First-principles data

We ran r²SCAN+rVV10 on tetragonal Hf2NbIn (P4/mmm) and found that its computed band gap is 0.00 eV.
When Sn8Ge15ReO48 (P1) is calculated with HSE, the computed band gap is 0.59 eV.
We ran HSE on orthorhombic LuCuO3 (Pnma) and found that its computed band gap is 1.78 eV.
We ran HSE on rhombohedral AuIn7Nb8F48 (R-3) and found that its computed band gap is 3.54 eV.
When Sr3Ga2O6 (P1) is calculated with r²SCAN, the computed band gap is 3.54 eV.
When rhombohedral AlS (R3m) is calculated with HSE, the computed band gap is 2.38 eV.
We ran HSE on orthorhombic LaGaOS2 (Pbcm) and found that its computed band gap is 3.04 eV. Experimentally, it has a band gap of 3.0 eV (diffuse reflectance).
We ran HSE on orthorhombic BaVN2 (Cmce) and found that its computed band gap is 1.19 eV.
When orthorhombic BiGaSe3 (Ama2) is calculated with HSE06+D3, the computed band gap is 1.88 eV.
When orthorhombic Lu3SbO7 (Cmcm) (start: r²SCAN) is calculated with GW (G0W0@r²SCAN), the computed band gap is 5.13 eV.
When GeNb3Te6 (Pnma) is calculated with r²SCAN+rVV10, the computed band gap is 0.00 eV.
We ran HSE on monoclinic CdSiAsP (Cc) and found that its computed band gap is 1.83 eV.
When rhombohedral BiGeTe3 (R-3) is calculated with evGW0, the computed band gap is 0.67 eV.
We ran r²SCAN on orthorhombic ZrTiPd (Amm2) and found that its computed band gap is 0.00 eV.
We ran GGA-PBEsol on Sc2RuAl3 (P63/mmc) and found that its computed band gap is 0.00 eV.
We ran r²SCAN on tetragonal TiPd5Ge (P4/mmm) and found that its computed band gap is 0.00 eV.
We ran r²SCANh on rhombohedral ScInO3 (R-3) and found that its computed band gap is 4.80 eV.
When Ge2Te3 (P-3) is calculated with r²SCANh, the computed band gap is 2.06 eV.
When Ti5C4O (R-3m) is calculated with r²SCAN, the computed band gap is 0.00 eV.
When tetragonal NaInS2 (I-42d) is calculated with DD-r²SCANH with spin-orbit coupling, the computed band gap is 3.93 eV. In the lab, NaInS2 (R-3m) shows a band gap of 2.3 eV.
We ran r²SCAN+rVV10 on triclinic In2SnBr6 (P-1) and found that its computed band gap is 2.17 eV.
We ran r²SCAN on rhombohedral PbSnTe2 (R-3m) and found that its computed band gap is 0.62 eV.
We ran r²SCAN on α-Ti (no spin) and found that its computed band gap is 0.00 eV. In experiments on Ti (P63/mmc), the band gap is 0 eV (a metal, no gap).
When CsSnS3 (P-1) is calculated with HSE, the computed band gap is 2.71 eV. In experiments on it, the band gap is 2.44 eV (triclinic).
We ran r²SCANh on HfTi16Sn7O48 (C2/m) and found that its computed band gap is 3.39 eV.
When triclinic AsTeS2 (P1) is calculated with HSE, the computed band gap is 1.61 eV.
When alpha-As4S4 is calculated with evGW0, the computed band gap is 2.82 eV. In experiments on As4S4 (P21/c), the band gap is 2.5 eV (realgar).
When Ta36Al12BC12 (P1) (no spin) is calculated with r²SCAN, the computed band gap is 0.00 eV.
When monoclinic SrRh3P2 (C2/m) is calculated with r²SCAN, the computed band gap is 0.00 eV.
We ran r²SCAN on trigonal Sc4Hf12H (P3m1) (no spin) and found that its computed band gap is 0.00 eV.
When MoAl6 (Cmcm) is calculated with r²SCAN, the computed band gap is 0.00 eV.
When monoclinic Sr7HgTi12O32 (Cm) is calculated with HSE, the computed band gap is 4.18 eV.